Calculated properties

With PBEsol, we obtain for the (111) facet of fluorite-type Ga₂Au (14.0 Å film) (remark: doubtful) a work function of 4.3 eV.
With LDA, we obtain for Ta5W3 in Im-3m (remark: doubtful: it includes the strain energy of another functional's geometry) a ΔH_mix from the Im3̄m end members W and Ta of -77.17 meV atom⁻¹.
Calculations on the (010) surface of Zn4SSe3 in Cm (5.9 Å film) with BEEF-vdW yield an electron affinity of 4.0 eV.
Calculations on the (110) surface of HgZn2S3 in Cmc21 (7.6 Å film) with HSE12 (remark: doubtful: it includes the strain energy of another functional's geometry) yield a specific surface energy of 0.3 J m-2.
With PBEsol+DMFT, we obtain for Si incorporated on the Ni sublattice in spinel Ni₂GeO₄ (1 in 8) a largest long-lived d-shell local moment in the paramagnetic state of 1.879 μB and a max. instantaneous d moment of 1.913 μB.
With LDA, we obtain for Ta incorporated on the Cu sublattice in wurtz-stannite ZnCu₂SiS₄ (12.5% Ta) (remark: doubtful: the moment doesn't fit the electron count, so bands are partly filled on this k-mesh) a M_tot per cell of 1.366 μB and a maximum atom-resolved spin moment of 0.587 μB.
With r²SCAN, we obtain for Si incorporated on the Al sublattice (site 5 of 7) in Al₇As₆Sb in Cm (1 in 21) a unit-cell parameter a of 13.42 Å, a cell length b of 4.072 Å, a cell parameter along the c axis of 12.14 Å, an average distance from the dopant site to its 4 nearest neighbors of 2.403 Å and a relative change in volume per atom of -0.648 %.
Calculations on Hg₃BeS₄ in P4̄3m with r²SCAN yield a V/N of 23 Å³/atom.
With HSE06, we obtain for the (100) surface of KAuCl2 in C2/m (12.2 Å film) an electron affinity of 2.3 eV.
Calculations on a freestanding sheet of PoHgSe₂ in C2/m (4 layers) with r2SCAN+D3(BJ) yield an electron affinity of 4.4 eV.
With HSE06, we obtain for ordered Hf₀.₂₅Zr₁.₇₅S in C2/m (close pair) a D(E) averaged from about 0.4 eV below to about 0.4 eV above E_F of 0.345 states/eV per atom.
With EAM (force field), we obtain for Ni₂Ta₃ in I4/mmm an arithmetic mean of the Voigt and Reuss shear moduli of 32.18 GPa, a Young's modulus E in the Hill approximation of 89.57 GPa, an elastic stiffness constant C11 of 140.2 GPa, an elastic stiffness constant C12 of 132.3 GPa, an elastic stiffness constant C13 of 127.3 GPa and an elastic stiffness constant C33 of 207.9 GPa.
Calculations on a freestanding sheet of Ni₂AsSe₂ in P6₃/mmc (1 layer) with r2SCAN+D3(BJ) yield a cleavage energy of 0.6 J m-2.
Calculations on Ir₅Mo in Amm2 with rSCAN yield a D(E) averaged from about 0.4 eV below to about 0.4 eV above E_F of 0.788 states/eV per atom.
Calculations on Ga₂GeS in I4̄2d with MACE-MPA-0+D3(BJ) (machine-learned potential) yield a min. optical phonon freq. at Γ (imag. as negative) of 45.44 cm^-1.
Calculations on CoMoTiHf in F4̄3m with PBEsol yield a ΔH_f of -0.2 eV/atom.
With PBEsol, we obtain for a neutral Ni-on-Ru antisite defect in NiRu₃Sc₂ in R3̄m (24-atom cell) a D(E) averaged from about 0.4 eV below to about 0.4 eV above E_F of 0.860 states/eV per atom.
With EV93, we obtain for the (110) facet of ordered PbSe₀.₅Te₀.₅ in P2/m (11.5 Å film) a calculated energy gap of 0.9 eV. In the lab, bulk PbSe0.5Te0.5 (alloy, Fm-3m) shows a band gap of 0.3 eV (300 K, optical gap).
With HSE06, we obtain for GaInRb₂As₂O in Cm (remark: doubtful: it includes the strain energy of another functional's geometry) a ΔH_f of -0.9 eV/atom.
Calculations on the (010) facet of NbGaO₄ in P2/c (5.6 Å film) with HSE06 (remark: doubtful: the cells may differ in a second way, such as a distortion that only some of them made, so their differences needn't come from the stated change) yield an electron affinity of 3.2 eV.
With r²SCAN, we obtain for VZrN₂ in P4/mmm a volumetric mass density of 6.455 g/cm^3, a mean distance to the closest neighbouring atom of 2.219 Å, an avg. distance from Zr to its 6 NNs of 2.220 Å and an avg. distance from V to its 6 NNs of 2.220 Å.
Calculations on AuSb in P21/m with TM yield a D(E) averaged from about 0.4 eV below to about 0.4 eV above E_F of 0.414 states/eV per atom.
With r²SCAN, we obtain for Li3MnPt4Sn4 in P-43m (remark: not the ground state) a volumetric mass density of 9.366 g/cm^3, a mean distance to the closest neighbouring atom of 2.663 Å, a unit-cell parameter a of 6.180 Å, an avg. distance from Li to its 4 NNs of 2.689 Å and an avg. distance from Mn to its 4 NNs of 2.637 Å.
Calculations on the neutral Fr self-interstitial in ZnFr₂Se₂ in Ibam (30-atom cell, from the pure elements) with MS1 (remark: doubtful: it includes the strain energy of another functional's geometry) yield an E_form of 2.1 eV.